First-principles data

- Mg2ZnO3 (P-3m1), +2% strain applied along the [0001] axis: LDA computed bandgap energy 2.72 eV
- NbP (P63/mmc): GGA-PBE density of electronic states g(E) within roughly 0.2 eV on either side of the Fermi level 0.425 states/eV per atom, isotropic shear modulus μ (Hill approximation) 108.9 GPa, Young's modulus (Voigt–Reuss–Hill average) 273.1 GPa, E − E(I41md) 54.79 meV atom⁻¹, Poisson's ratio (Voigt–Reuss–Hill average) 0.254, longitudinal acoustic velocity (polycrystalline average) 7.156 km/s
- CoPdNi2Ge4 (Pm): GGA-PBEsol shortest bond length from Pd to its first coordination sphere 2.408 angstrom, longest Pd bond length in the first coordination shell 2.858 angstrom
- LuZn3PAs2 (P-6m2): GGA-PBE m_e* 0.11 m0
- HfTi7Si7Ge (Pm), under biaxial strain of +3% in the (001) plane: GGA-PBE density of electronic states g(E) within roughly 0.4 eV on either side of the Fermi level 0.447 states/eV per atom
- AlBN2 (P-4m2): MACE-MPA-0 (machine-learned potential) cell volume per atom 8.1 Å^3/atom
- In2GaAsSb2 (Imm2): GGA-PBE unit-cell parameter a 4.482 angstrom, lattice parameter b 13.49 angstrom, lattice parameter c 6.331 angstrom, ρ 5.358 g cm⁻³, avg. NN distance r_NN 2.658 angstrom, shortest bond length from Sb to its first coordination sphere 2.688 angstrom
- BaZrTe6 (Amm2), under biaxial strain of +3% in the (001) plane: PBE+D3(BJ) cell volume per atom 31.7 Å^3/atom
- TaNbO5 (Pm): GGA-PBEsol cell volume per atom 13.7 Å^3/atom
- L12 Fe3Pt, under biaxial strain of -1% in the (001) plane: GGA-PBE magnetic moment per atom 2.10 Bohr magnetons per atom; vs measured: unstrained Fe0.75Pt0.25 (Pm-3m): saturation moment per atom = 2.15 μB
- MgPbO2 (P4mm): LDA m_e* 0.52 m0
- Ta2NbWS8 (P2/m): PW91 cell volume per atom 19.2 Å^3/atom
- Ni3C (Pnma), +1.2% uniaxial strain along [001]: PET-MAD-S 1.6 (machine-learned potential) cell volume per atom 9.1 Å^3/atom
- In4GaP4As (Cm), under biaxial strain of -1% in the (001) plane: SevenNet-l3i5 (machine-learned potential) cell volume per atom 25.6 Å^3/atom
- CSi3 (Cm): GGA-PBEsol mean C-site bond distance (CN = 4) 1.808 angstrom
- VTaC2 (P4/mmm): r²SCAN+rVV10 cell volume per atom 10.1 Å^3/atom
- antimony (Sb) (P63/mmc): GGA-PBE (remark: doubtful) density of electronic states g(E) within roughly 0.2 eV on either side of the Fermi level 0.461 states/eV per atom
- YRe2SiC (Cmcm), -1.5% strain applied along the [100] axis: GGA-PBEsol longest C bond length in the first coordination shell 1.932 angstrom, mean ε_trans 0.505 %
- Rb2Ni3ZrF12 (R-3m): PBE+U unit-cell parameter a 7.384 angstrom, lattice parameter c 19.18 angstrom
- BaSrHf2O6 (P4/mmm): HSE06@PBE computed smallest valence-to-conduction band gap at the same k-point 5.681 eV
- MgNiClBr3, nanosheet: GGA-PBEsol formation enthalpy -1.12 eV atom⁻¹
- Pb3Hf2TiO9 (Pm): r²SCAN m_e* 1.33 m0
- hcp In (P63/mmc): GGA-PBE elastic stiffness constant C13 29.76 GPa, elastic stiffness constant C33 48.22 GPa, elastic stiffness constant C44 3.87 GPa, Poisson's ratio (Voigt–Reuss–Hill average) 0.459, longitudinal acoustic velocity (polycrystalline average) 2.328 km/s, polycrystalline transverse sound velocity 0.639 km/s; vs measured: In (A6 (tetragonal), I4/mmm): transverse speed of sound = 710 m/s; In (I4/mmm): Poisson's ratio = 0.45 (cast), longitudinal speed of sound = 2.56 km/s (polycrystal, 293 K)
- TaNbMo2Co8 (P3m1): MACE-MPA-0 (machine-learned potential) lowest optical phonon frequency at Γ (imaginary shown as negative) 77.22 cm⁻¹
- Al2PAs (R3m): GGA-PBE cell volume per atom 22.2 Å^3/atom
- RuMo2Si6 (P-3m1), at 6 GPa: r²SCAN density of electronic states g(E) within roughly 0.2 eV on either side of the Fermi level 0.500 states/eV per atom
- IrCoGeSi (P21), -2% strain applied along the [001] axis: GGA-PBEsol energy difference ΔE with respect to the unstrained lattice 1.713 meV atom⁻¹, uniaxial stress σ (positive in tension) -2.269 GPa
- InS (P63/mmc): GW (G0W0@PBE) computed smallest valence-to-conduction band gap at the same k-point 1.479 eV; vs measured: InS (Pnnm): smallest direct gap = 2.44 eV (single crystal, 300 K, optical measurements)
- Zr2FeBiTe2 (P-4m2): GGA-PBEsol cell volume per atom 22.2 Å^3/atom
- LiAu7O4 (C2/m): PBE0@PBE computed bandgap energy 2.06 eV
- GeSi5N8 (Pm), under biaxial strain of +2% in the (001) plane: GGA-PBEsol unit-cell parameter a 7.832 angstrom, lattice parameter b 2.997 angstrom, lattice parameter c 7.653 angstrom, ρ 3.493 g cm⁻³, avg. NN distance r_NN 1.750 angstrom, shortest bond length from Ge to its first coordination sphere 1.811 angstrom
- TaNb2P3 (Cm), Cm order with 50% unlike pairs: PET-OMat-S (machine-learned potential) cell volume per atom 16.1 Å^3/atom